Au4Ta (No. 12), tantalum-site vanadium, 1 of 6 replaced by PBEsol => lattice constant a 9.050 Å, lattice constant b 4.113 Å, lattice constant c 6.398 Å, mean distance from the doped site to its 12 nearest neighbours 2.865 Å, change in volume per atom -0.483 %
Pt5Al (C2/m) by r2SCAN => lattice constant a 11.87 Å, lattice constant b 2.821 Å, lattice constant c 5.549 Å
tetragonal lead(II) titanate, titanium-site ruthenium, 1 of 8 replaced by r2SCAN => lattice constant a 3.895 Å, lattice constant c 4.253 Å, mean distance from the doped site to its 5 nearest neighbours 1.975 Å, change in volume per atom -2.553 %
S2Se3TeZr3 (No. 8) by r²SCAN+D3(BJ) => lattice constant a 14.30 Å, lattice constant b 3.776 Å, lattice constant c 8.972 Å, density 5.007 g/cm³, mean distance to the nearest neighbour 2.628 Å, β of the conventional cell 105.9 °
CaS2Y (No. 194), calcium-site strontium, 1 of 8 replaced by r2SCAN => lattice constant a 3.922 Å, lattice constant c 13.41 Å, mean distance from the doped site to its 6 nearest neighbours 2.920 Å, change in volume per atom 1.074 %
Cu2O3Sr (No. 65), copper-site hafnium, 1 of 12 replaced by r2SCAN => lattice constant a 3.988 Å, lattice constant b 11.49 Å, lattice constant c 3.521 Å, mean distance from the doped site to its 4 nearest neighbours 2.022 Å, change in volume per atom 1.493 %
SrZn5 (No. 191) by r2SCAN => lattice constant a 5.475 Å, lattice constant c 4.206 Å [experiment: a = 5.549, c = 4.283 Å (D2d)]
N2TaY (No. 62) by r2SCAN => lattice constant a 5.652 Å, lattice constant b 3.226 Å, lattice constant c 11.01 Å
RuYZn2 (No. 139), zinc-site mercury, 1 of 16 replaced by r2SCAN => lattice constant a 4.044 Å, lattice constant c 8.301 Å, mean distance from the doped site to its 12 nearest neighbours 2.945 Å, change in volume per atom 1.325 %
Ag2Cu3Zn (No. 65) by r2SCAN => lattice constant a 3.933 Å, lattice constant b 11.79 Å, lattice constant c 7.157 Å, density 9.438 g/cm³, mean distance to the nearest neighbour 2.604 Å, mean distance from Zn to its 12 nearest neighbours 2.654 Å
Cu3La3Sb4 (No. 220) by r2SCAN => lattice constant a 9.889 Å [experiment: a = 9.83 Å]
Al3Ga3N7Sc (No. 160), gallium-site zinc (site 2 of 3), Zn doping level: 16.7% by r2SCAN => lattice constant a 2.965 Å, lattice constant c 50.93 Å, mean distance from the doped site to its 6 nearest neighbours 2.180 Å, change in volume per atom 0.553 %
Al3InN4 (No. 6) by r2SCAN => lattice constant a 5.189 Å, lattice constant b 3.195 Å, lattice constant c 5.591 Å, β of the conventional cell 90.31 °
Cu3MoTe4 (No. 215) by r2SCAN => lattice constant a 5.893 Å
Ce2Fe12P7 (No. 174), phosphorus-site arsenic (site 1 of 3), 1 of 14 replaced by PBEsol => lattice constant a 8.932 Å, lattice constant c 3.603 Å, mean distance from the doped site to its 3 nearest neighbours 2.184 Å, change in volume per atom 1.051 %
C2Nb2Ti (No. 15), carbon-site phosphorus, 1 of 12 replaced by r2SCAN => lattice constant a 5.449 Å, lattice constant b 9.467 Å, lattice constant c 5.447 Å, mean distance from the doped site to its 6 nearest neighbours 2.346 Å, change in volume per atom 2.935 %
C2GaNb3 (No. 194), gallium-site zinc, 1 of 8 replaced by r2SCAN => lattice constant a 3.126 Å, lattice constant c 18.94 Å, mean distance from the doped site to its 12 nearest neighbours 2.984 Å, change in volume per atom 0.125 %
silver tetrathioarsenate (Ag3AsS4) (No. 31), arsenic-site lithium, 1 of 4 replaced by PBEsol => lattice constant a 7.679 Å, lattice constant b 6.635 Å, lattice constant c 6.635 Å, mean distance from the doped site to its 4 nearest neighbours 2.314 Å, change in volume per atom -2.772 %
niobium digermanide (NbGe2) (No. 153) by r2SCAN => lattice constant a 4.980 Å, lattice constant c 6.775 Å
AgBiCaSr (No. 216), bismuth-site tin, 1 of 8 replaced by r2SCAN => lattice constant a 7.815 Å, mean distance from the doped site to its 8 nearest neighbours 3.355 Å, change in volume per atom -1.032 %
Ag5Au3In4 (No. 156) by r2SCAN => lattice constant a 3.180 Å, lattice constant c 26.86 Å
AlGa2InSb4 (No. 115), indium-site zinc, 1 of 4 replaced by r2SCAN => lattice constant a 4.380 Å, lattice constant c 12.52 Å, mean distance from the doped site to its 4 nearest neighbours 2.632 Å, change in volume per atom -1.626 %
AuCu3In (No. 15) by r2SCAN => lattice constant a 6.924 Å, lattice constant b 12.75 Å, lattice constant c 4.122 Å
CsF4Fe (No. 129), cesium-site rubidium (site 2 of 2), 1 of 4 replaced by r2SCAN (remark: not the ground state) => lattice constant a 7.775 Å, lattice constant c 6.405 Å, mean distance from the doped site to its 12 nearest neighbours 3.105 Å, change in volume per atom -2.109 %
CaGePt (No. 44), platinum-site zinc, 1 of 8 replaced by r2SCAN => lattice constant a 4.366 Å, lattice constant b 7.236 Å, lattice constant c 7.531 Å, mean distance from the doped site to its 3 nearest neighbours 2.601 Å, change in volume per atom 0.278 %
RuAl2 (I4/mmm), Ni substituting for Al, 1 in 18 by r2SCAN => lattice constant a 3.091 Å, lattice constant c 8.547 Å, mean distance from the doped site to its 14 nearest neighbours 2.777 Å, change in volume per atom -0.791 %
As4Cu3MgSr2 (No. 115), arsenic-site aluminum (site 2 of 3), 1 of 16 replaced by r2SCAN => lattice constant a 4.326 Å, lattice constant c 10.50 Å, mean distance from the doped site to its 4 nearest neighbours 2.519 Å, change in volume per atom -0.022 %
In5P2Sb3 (No. 44) by r2SCAN => lattice constant a 4.449 Å, lattice constant b 22.23 Å, lattice constant c 6.287 Å, density 5.348 g/cm³, mean distance to the nearest neighbour 2.648 Å, mean distance from In to its 4 nearest neighbours 2.729 Å
InMg5 (No. 38) by r2SCAN => lattice constant a 5.184 Å, lattice constant b 3.209 Å, lattice constant c 16.31 Å, density 2.894 g/cm³, mean distance to the nearest neighbour 3.142 Å, shortest distance between two atoms 3.134 Å
Ba4GaTaO8 (Cmmm), S substituting for O (next to 1 Ga and 1 Ta), 1 in 24 by r2SCAN => lattice constant a 5.891 Å, lattice constant b 13.19 Å, lattice constant c 5.873 Å, mean distance from the doped site to its 2 nearest neighbours 2.387 Å, change in volume per atom 3.904 %
Mo2Nb2S7Se (No. 6) by r²SCAN+D3(BJ) => lattice constant a 5.678 Å, lattice constant b 3.277 Å, lattice constant c 12.26 Å
Hf5S4Se4Te2 (Cm) by r²SCAN+D3(BJ) => lattice constant a 32.35 Å, lattice constant b 3.748 Å, lattice constant c 6.366 Å